Computed values

formula & symmetry & functional & result & observed \\
\hline
orthorhombic WNiSi & Cmcm, no. 63 & HSE06 hybrid DFT & computed electronic band gap 0.00 eV & - \\
triclinic FeVMoO$_{7}$ & P$\bar{1}$, no. 2 & r²SCAN+U & cell volume per atom 14.4 Å3/atom & volume 14.30 Å³/atom (153 K, diffraction) \\
Cs2CrBr2Cl2 & Cmce & GGA-PBE & formation energy -1.50 eV/atom & - \\
monoclinic LuHfF$_{7}$ & P2$_{1}$, no. 4 & r2SCAN meta-GGA & formation energy -4.21 eV/atom & - \\